DFT results

Crystal  Space group  System  Method  Remark  Result  experiment
MgZn3O4  P3m1  -  MACE-MPA-0 (machine-learned potential)  -  C44 37.74 GPa  -
SnSi3Ge4  Cm  (100) in-plane biaxial strain of +1.5%  PBEsol  -  atomic volume 23.5 Å³/atom  -
Fe3CoNi2  P4/mmm  +2% equibiaxial strain in (001), other strain components zero  PBEsol  -  magnetic moment per atom 1.83 μB/atom  -
Pd2Co3  R-3m  -  PET-OMat-S (machine-learned potential)  -  incompressibility 173 GPa  -
MnFe3  P-6m2  -  PBE  -  electronic DOS in a window of about ±0.2 eV centered on the Fermi energy 1.256 states/eV per atom; average electron speed at the Fermi level 3.074 10⁵ m/s  -
defect chalcopyrite zinc indium selenide  -  (001) in-plane biaxial strain of +1%  PET-OMAD-S (machine-learned potential)  -  atomic volume 26.7 Å³/atom  unstrained ZnIn2Se4 (I-4): volume 26.60 Å³/atom (diffraction)
monoclinic HfO2  P21/c  +0.8% uniaxial strain along [010]  HSE06+D3(BJ)  -  calculated direct band gap 5.723 eV  unstrained HfO2 (monoclinic, P21/c): smallest direct gap 5.61 eV (powder, 300 K, diffuse reflectance)
SiGeO4  P1  ordered, space group P1, 50% unlike pairs  RPBE+D3  doubtful: it includes the strain energy of another functional's geometry  configurational energy (P21 ordering taken as zero) -22.50 meV atom⁻¹  -
AlB2PAs2  P3m1  -  PBEsol  -  atomic volume 15.8 Å³/atom  -
C49 zirconium disilicide  -  -  r2SCAN+SOC  doubtful: it includes the strain energy of another functional's geometry  formation energy -0.66 eV/atom  formation enthalpy -158.99 kJ/mol
MnFeNi6  P4/mmm  (001) in-plane biaxial strain of +0.75%  PBE  -  out-of-plane strain ε_⊥ for the (001) orientation -0.841 %  -
ZrWC2  P-6m2  -  SevenNet-l3i5 (machine-learned potential)  -  atomic volume 12.1 Å³/atom  -
molybdenum monoarsenide  I4_1md  -  PET-OMAD-S (machine-learned potential)  -  formation energy -0.25 eV/atom  -
FeNiB2  Pmc2_1  shear strain of +0.75% between the [001] and [010] directions  PET-MAD-S 1.6 (machine-learned potential)  -  energy difference ΔE with respect to the unstrained lattice 0.162 meV atom⁻¹; tangential stress 0.960 GPa  -
NbVC2  P4/mmm  -  PBEsol  -  incompressibility 316 GPa  -
NbWS3Se  P3m1  +1% biaxial strain in the (0001) plane  GFN1-xTB (tight binding)  -  electronic DOS in a window of about ±0.2 eV centered on the Fermi energy 0.760 states/eV per atom; energy difference ΔE with respect to the unstrained lattice 1.963 meV atom⁻¹; mean biaxial stress (tension positive) 1.672 GPa  -
hcp Ag  P63/mmc  -3.6% biaxial strain in the (0001) plane, other dimensions held  PET-OMAD-S (machine-learned potential)  -  lowest optical phonon frequency at Γ (imaginary shown as negative) 75.08 cm^-1  -
B2 YAg  -  -  PBE  -  C44 34.34 GPa; VRH Poisson's ratio 0.318; longitudinal sound velocity v_l (polycrystalline) 3.914 km s⁻¹; transverse wave speed c_T in a polycrystalline solid 2.023 km s⁻¹; Debye temperature Θ_D from the average sound velocity 233.2 K  C44 37.2 GPa (300 K, experiment quoted from Morris et al. 2004)
cadmium dichloride  P-4m2  -  GW (G0W0@PBE)  -  calculated direct band gap 5.043 eV  CdCl2 (R-3m): band gap 6.4 eV (single crystal, near-normal-incidence reflectance)
LiMgZnMn3O8  R3m  -0.75% biaxial strain in the (0001) plane  PBEsol  -  magnetic moment per atom 0.57 μB/atom  -
carbon  -  2D form, uniaxial strain ε_yy = -1%, y in-plane and ⊥ shortest lattice vector  LDA  -  lowest optical phonon frequency at Γ (imaginary shown as negative) 892.7 cm^-1  -
wurtzite SiGe  -  -  r2SCAN  -  incompressibility 86 GPa  -
Ca6P3Br2Cl  P31m  -  r2SCAN  -  atomic volume 29.8 Å³/atom  -
VPtNi  Imm2  -3.6% equibiaxial strain in (010), other strain components zero  PBE  -  electronic DOS in a window of about ±0.2 eV centered on the Fermi energy 0.735 states/eV per atom; average electron speed at the Fermi level 3.989 10⁵ m/s; energy difference ΔE with respect to the unstrained lattice 59.33 meV atom⁻¹; mean biaxial stress (tension positive) -22.01 GPa  -